Calculated properties

| Compound | Symmetry | Functional | Lattice constant a [Å] | Lattice constant c [Å] | experiment |
|---|---|---|---|---|---|
| hexagonal CaGe3Rh6Sb | No. 187 | DFT-r2SCAN | 7.309 | 3.837 | - |
| C14 Laves phase Na2Ba | P63/mmc | DFT-r2SCAN | 7.406 | 11.90 | a = 7.393, c = 11.999 Å (diffraction) |